Computed values

In the lab, SnNb2O6 (C2/c) shows a = 17.12 Å (film, 20 nm, X-ray diffraction, on the paper's own axes).
Q: What does r2SCAN give for foordite (SnNb$_2$O$_6$) (-2.4% strain applied along the [100] axis)?
A: The lattice parameter a is 16.76 angstrom, the b lattice parameter is 4.935 angstrom, the c lattice constant is 5.604 angstrom, the mass per unit volume is 5.740 g/cm3, the average distance from each atom to its closest neighbor is 1.906 angstrom and the shortest O nearest-neighbour distance is 1.833 angstrom.

Task: estimate the HSE06 result for Co3Ag3O4 in R-3m (remark: not the ground state).
Answer: total magnetic moment per atom 0.80 μB per atom